Calculated properties

formula  symmetry  case  method  average volume per atom [Å^3/atom]  expt.
CSi$_{2}$  P3m1  -  PET-OMat-S (machine-learned potential)  12.9  -
ordered GaP$_{0.5}$Sb$_{0.5}$  P3m1  at 3 GPa  GGA-PBEsol  23.4  -
cubic perovskite CsCdBr3  Pm-3m  -  DFT-LDA  32.0  volume = 30.28 Å³/atom (diffraction)
cubic SrSnO3  Pm-3m  at 10 GPa  DFT-LDA  12.5  SrSnO3 (Pnma) at ambient pressure: volume = 13.07 Å³/atom (diffraction)
MoHfN$_{2}$  Imm2  -1% uniaxial strain along [100]  GGA-PBE  11.0  -
copper monoselenide (CuSe)  Cmcm  -  r²SCAN  19.7  CuSe (P63/mmc): volume = 19.31 Å³/atom (diffraction)
ordered InAs$_{0.625}$Sb$_{0.375}$  Pm  +1.5% biaxial strain in the (100) plane  GGA-PBE  32.8  -
SnNbCa$_{2}$O$_{6}$  I4/m  at 7.5 GPa  GGA-PBEsol  12.1  -
ZrAl$_{2}$SrO$_{6}$  R32  at 8 GPa  rigid-ion Morse (force field)  10.0  -
Bi2TiAlO6  I4/m  at 6 GPa  GGA-PBEsol  11.3  -
IGZO (InGaZnO$_{4}$)  R3m  +0.75% biaxial strain in the (0001) plane  GGA-PBE  12.2  -
palmierite-type strontium orthovanadate  -  +2.4% uniaxial strain along [0001]  GGA-PBEsol  14.0  unstrained Sr3V2O8 (R-3m): volume = 14.10 Å³/atom (diffraction)
InTiF4  P-43m  -  LAK  22.1  -
ordered Ba$_{0.5}$Sr$_{0.5}$HfO$_{3}$  P4/mmm  -  DFT-LDA  13.7  -
InAgAsCl  I2$_{1}$2$_{1}$2$_{1}$  -1% biaxial strain in the (001) plane  GGA-PBEsol  27.0  -
Ga$_{3}$CoO$_{6}$  R3  -  PBE+U  9.8  -
BaSc2ZrO6  P4/mmm  -  PET-OMat-S (machine-learned potential)  13.3  -
bismuth arsenide (BiAs)  P6$_{3}$mc  -  GGA-PBEsol  33.5  -
LiPSe$_{2}$  C2/m  -  PBE+D3(BJ)  19.5  -
W  Fm-3m  -  rSCAN  16.3  W (Im-3m): volume = 15.85 Å³/atom (diffraction)
TiMnGe  Ima2  -  GGA-PBE  14.3  -
Ga$_{3}$SbS$_{4}$  I4/mmm  -3% biaxial strain in the (001) plane  r²SCAN  19.0  -
Ta$_{2}$BiAgO$_{7}$  P4/mmm  -  GGA-PBEsol  14.4  -
thortveitite (Sc2Si2O7)  C2/m  +3% biaxial strain in the (001) plane  GGA-PBE  12.1  unstrained Sc2Si2O7 (C2/m): volume = 11.47 Å³/atom (diffraction)